Formula, Space group, Theory, Volume [Å³/atom], measured
La2 O6 Ti1 V1, "P2₁/c, No. 14", r²SCAN, 12.3, -
Cr3F7, P-1, r2SCAN+U, 13.6, -
B3 Hf8 Te6, "R3̄m, No. 166", r2SCAN+rVV10, 20.8, -
Mo1 Ni8 W1, "P4/m, No. 83", r²SCAN, 11.3, -
Co1 Cr2 O7, "Cmcm, No. 63", r2SCAN+U, 16.3, -
Hg2Te2O7, Imm2, r2SCANh, 13.6, Hg2Te2O7 (C2/c): volume = 13.35 Å³/atom (diffraction)
Cu2CdO2, P41212, r²SCAN, 13.4, -
F6 Lu1 Sb1, "P2₁/m, No. 11", PBE, 13.6, -
cubic quadruple perovskite CaMn₇O₁₂, -, r2SCAN+rVV10, 9.9, "CaMn7O12 (R-3): volume = 10.01 Å³/atom (250 K, diffraction)"
LiReO4, P63mc, r2SCAN+U, 25.0, LiReO4 (P-1): volume = 14.47 Å³/atom (diffraction)
Ba3 O9 Sr1 Ta2, "P321, No. 150", r²SCAN, 16.4, Ba3 O9 Sr1 Ta2 (P63/mmc): volume = 16.34 Å³/atom (diffraction)
Ir1 Li3 O6 Sc1, "C2, No. 5", r²SCAN, 10.0, -